DFT results

- In2GeSe (space group I-42d, tetragonal): r2SCAN+rVV10 B0 51 GPa
- Hf8N5 (space group P-4m2, tetragonal): r2SCAN B0 213 GPa
- Ga2Ti6N (space group P4/mmm, tetragonal): r2SCAN B0 142 GPa
- CsSH (space group I4/m): r2SCAN B0 16 GPa
- ZnLuKTe3 (space group Cmcm, orthorhombic): r2SCAN B0 22 GPa
- dizinc titanate (space group C2/m, monoclinic): r2SCAN B0 81 GPa; vs experiment: Zn2TiO4 (alloy, Fd-3m): bulk modulus = 162 GPa (synchrotron XRD in a diamond-anvil cell)
- Co5Ti3 (space group Im-3m, cubic): r2SCAN B0 164 GPa
- AlYC (space group Cmcm, orthorhombic): r2SCAN B0 107 GPa
- Sr3SiO5 (space group I4/mcm): r2SCAN B0 95 GPa
- Ta2Sb4O11 (space group P-1, triclinic): r2SCAN B0 57 GPa
- WTlSbO6 (space group Ima2, orthorhombic): r2SCAN+rVV10 B0 110 GPa
- ReSc2Si2 (space group P4/mbm, tetragonal): r2SCAN B0 151 GPa
- Mn3V3Si2 (space group R32, rhombohedral): r2SCAN B0 87 GPa
- ScLaTeO6 (space group P312, trigonal): r2SCAN B0 135 GPa
- In2BiTe3 (space group Immm, orthorhombic): r2SCAN+rVV10 B0 44 GPa
- β-hafnium molybdate: r2SCAN B0 107 GPa
- Zr6N (space group P-31m): r2SCAN B0 111 GPa
- Pt12Mg3Sb (space group P4/mmm, tetragonal): r2SCAN B0 208 GPa
- Ag6Au3In (space group P21/m): r2SCAN B0 109 GPa
- molybdenum mononitride (space group P63/mmc, hexagonal): r2SCAN B0 372 GPa; vs experiment: MoN (δ, hexagonal): bulk modulus = 345 GPa
- Au3Y3Sb4 (space group I-43d, cubic): r2SCAN+rVV10 B0 90 GPa
- aluminium arsenite (space group Pnma, orthorhombic): r2SCAN+rVV10 B0 176 GPa
- Cu3Mg2Y3 (space group Cmcm, orthorhombic): r2SCAN B0 62 GPa
- Al3NiSc3Ge2 (space group P-62m, hexagonal): r2SCAN B0 108 GPa
- PdRu3Nd2 (space group R-3m, rhombohedral): r2SCAN B0 152 GPa
- TiMnMgS4 (space group Imma, orthorhombic): r2SCAN B0 73 GPa
- Ta2Ba3O7 (space group I4/mmm, tetragonal): r2SCAN B0 148 GPa
- HgBiCs2Br6 (space group Fm-3m, cubic): r2SCAN+rVV10 B0 24 GPa
- Ge2Sb2Se5 (space group P-3m1, trigonal): r2SCAN+rVV10 B0 42 GPa
- SnCs2Se3 (space group C2/m, monoclinic): r2SCAN+rVV10 B0 15 GPa
- Cu3ErS3 (space group R-3, rhombohedral): r2SCAN B0 86 GPa
- tin(II) hydroxide chloride (space group P-1, triclinic): r2SCAN+rVV10 B0 10 GPa